Simulation summary

| Formula | Symmetry | Case | Functional | Result | experiment |
|---|---|---|---|---|---|
| LaScNi2Sn2 | P-3m1, no. 164 | at 1 GPa | r²SCAN | near-Fermi-level density of states (DOS, window half-width ≈ 0.2 eV) 0.421 states/eV per atom | - |
| NbNi | P4/mmm | - | r²SCAN | enthalpy of formation -0.1 eV/atom | Nb6.5Ni6.5 (alloy, R-3m): formation enthalpy -293.8 kJ/mol, or -0.2342 eV/atom (calorimetry) |
| VGa3 | I4/mmm, no. 139 | - | LDA | near-Fermi-level density of states (DOS, window half-width ≈ 0.2 eV) 0.266 states/eV per atom; ⟨vF⟩ 2.224 10⁵ m/s | - |
| TaNb2Mn3 | P4/mmm, no. 123 | - | MS-PBEl | enthalpy of formation -0.2 eV/atom | - |
| Ta2C | P-31m, no. 162 | - | PBEsol | lowest optical-branch frequency at the BZ center (negative for an imaginary mode) 115.5 1/cm | - |
| Ag2CdSiSeTe3 | Cm, no. 8 | - | r²SCAN+rVV10+SOC | enthalpy of formation -0.2 eV/atom | - |
| SrCaSc4O8 | F-43m, no. 216 | +1.5% biaxial strain in the (110) plane | LDA | computed bandgap energy 3.5 eV | - |
| rutile IrO2 | - | +3% uniaxial strain along [001], other dimensions held | HSE06 | computed bandgap energy 0.0 eV | unstrained IrO2 (rutile, P42/mnm): band gap 0 eV (metallic, no gap) |